Computed values

| Formula | Symmetry | System | Functional | Remark | Net moment [μB/atom] | experiment |
|---|---|---|---|---|---|---|
| Ga3Co6Fe | P21/m | - | PBEsol | - | 0.92 | - |
| AlFeMn | P4/nmm | - | PBEsol | - | 0.59 | - |
| PdCo | R-3m | - | HSE12s | doubtful: the cells may be in different spin or electronic states, so their differences needn't come from the stated change | 1.30 | PdCo (alloy, Fm-3m): saturation moment per atom 1.165 μB (magnetic induction) |
| Mn5Nb4Zr | P4/mmm | (1 1 0) surface, 6.5 Å thick layer | LDA | - | 0.47 | - |